Calculated properties

[DD-RSH-CAM with spin-orbit coupling] HfBaN2 (P4/nmm, #129): calculated bandgap = 2.55 eV [experimental value: band gap = 2.17 eV (polycrystal, optical absorption edge)]
[r²SCAN] LiCuO (I4/mmm): calculated bandgap = 1.49 eV
[HSE] CrBiO4 (I41/amd, #141): calculated bandgap = 1.40 eV
[r²SCAN0] PtBa4O6 (R-3c, #167): calculated bandgap = 4.37 eV
[r²SCAN] Ag3PSe4 (Pmn21, #31): calculated bandgap = 0.83 eV
[HSE] ordered CdSiAs0.5P1.5 (C2, #5): calculated bandgap = 1.91 eV
[HSE06 with spin-orbit coupling] LiGeF3 (R3m, #160): calculated bandgap = 5.91 eV
[r²SCAN] Gd3Si2O8Br (Ima2): calculated bandgap = 3.75 eV
[HSE] MgSb2Te4 (R-3m, #166): calculated bandgap = 0.57 eV
[r²SCAN] TbVO4 (I41/amd) (remark: 4f levels left out): calculated bandgap = 3.35 eV
[r²SCAN] CuGaSeS (Cc): calculated bandgap = 0.90 eV [experimental value: CuGaSeS (I-42d): band gap = 2.08 eV (experimental value quoted from Samanta)]
[HSE] GaSr3N3 (P63/m, #176): calculated bandgap = 1.45 eV
[r²SCAN] Mg2Pd3Au (Cmmm): calculated bandgap = 0.00 eV
[an optimally tuned hybrid with spin-orbit coupling] InZn2AgSe4 (I-42m, #121): calculated bandgap = 1.78 eV
[DD-RSH-CAM with spin-orbit coupling] Zn2HgTe3 (Cc, #9): calculated bandgap = 1.41 eV
[HSE] LuGeO3Cl (C2/m, #12): calculated bandgap = 5.86 eV
[DD-r²SCANH with spin-orbit coupling] Ga2GeTe (I-42d): calculated bandgap = 0.91 eV
[r²SCAN+rVV10] MgBa2S3 (Pnma, #62): calculated bandgap = 2.64 eV
[G0W0 with spin-orbit coupling] Ba2LaTaO6 (C2/m): calculated bandgap = 5.54 eV
[an optimally tuned hybrid with spin-orbit coupling] ordered CdTe0.25S0.75 (P-43m, #215): calculated bandgap = 2.04 eV
[HSE] MoBi2O6 (Cmce, #64): calculated bandgap = 0.98 eV [experimental value: MoBi2O6 (Pca21): optical gap = 2.66 eV (powder, diffuse reflectance Tauc plot)]
[r²SCAN+rVV10] MgLi2F4 (Pbam, #55): calculated bandgap = 8.73 eV
[G0W0 with spin-orbit coupling] Be3ZnSe4 (P-43m, #215): calculated bandgap = 4.08 eV
[HSE06+D3] MoYO3 (Pnma, #62): calculated bandgap = 2.57 eV
[r²SCAN] KIO3 (R3c): calculated bandgap = 3.34 eV [experimental value: KIO3 (P1): optical gap = 4.02 eV (single crystal, 298 K, optical absorption edge)]
[DD-r²SCANH with spin-orbit coupling] InMg2SbN4 (Pmn21, #31): calculated bandgap = 2.71 eV
[HSE] ordered Cd0.5Zn0.5SiP2 (I-42m, #121): calculated bandgap = 1.37 eV
[DD-RSH-CAM with spin-orbit coupling] Zr3Ca2O8 (C2/m, #12): calculated bandgap = 7.02 eV
[HSE] LuAgTe2 (P3m1): calculated bandgap = 1.82 eV
[HSE] Cu2CeTl2S4 (C2/m, #12): calculated bandgap = 1.50 eV
[HSE] TmNaRb2Cl6 (Fm-3m, #225) (remark: 4f levels left out): calculated bandgap = 6.56 eV
[r²SCAN] Bi4ZnLa2 (P-4m2, #115): calculated bandgap = 0.00 eV